{"formula": "Ca₂CN₂F₂", "sg": "P3̄m1, trigonal", "xc": "B1WC", "volume [Å³ per atom]": 13.9}
{"formula": "RhLiAgNaH₆", "sg": "F4̄3m, cubic", "xc": "GGA-PBEsol", "volume [Å³ per atom]": 8.6}
{"formula": "CuCaC₂", "sg": "Amm2, orthorhombic", "xc": "vdW-DF3-opt1", "volume [Å³ per atom]": 12.7}
{"formula": "hcp gold", "sg": "P6₃/mmc, hexagonal", "case": "-1% [112̄0] uniaxial strain", "experiment": "unstrained Au (P63/mmc): volume = 17.77 Å³/atom (diffraction)", "xc": "EAM (force field)", "volume [Å³ per atom]": 16.8}
{"formula": "Ta₂O₅ (tantala)", "sg": "Cmmm, orthorhombic", "experiment": "Ta2O5 (Pmmm): volume = 12.73 Å³/atom (diffraction)", "xc": "PET-OMAD-S (machine-learned potential)", "volume [Å³ per atom]": 13.8}
{"formula": "Mn₂V", "sg": "I4/mmm, tetragonal", "xc": "r²SCAN", "volume [Å³ per atom]": 11.3}
{"formula": "Ca2PdCuAl4", "sg": "Amm2", "xc": "N12", "volume [Å³ per atom]": 18.5}
{"formula": "CuAl2-type NiTa₂", "experiment": "volume = 15.55 Å³/atom (diffraction)", "xc": "optB86b-vdW", "volume [Å³ per atom]": 15.4}
{"formula": "Al₂In₂SbAs₃", "sg": "P4̄m2, tetragonal", "case": "-1.5% [001] uniaxial strain", "xc": "DFT-LDA", "volume [Å³ per atom]": 26.1}
{"formula": "Al₂Ga₂As₃Sb", "sg": "Cmm2, orthorhombic", "case": "+3% [010] uniaxial strain", "xc": "GFN1-xTB (tight binding)", "volume [Å³ per atom]": 24.1}
{"formula": "Zn₄Mg₂S₃Se₃", "sg": "P2/m, monoclinic", "xc": "r²SCAN", "volume [Å³ per atom]": 18.2}
{"formula": "In₃ZrHf₂Mg₆", "sg": "C2/m, monoclinic", "case": "at 4 gigapascals", "xc": "MACE-MPA-0 (machine-learned potential)", "volume [Å³ per atom]": 20.4}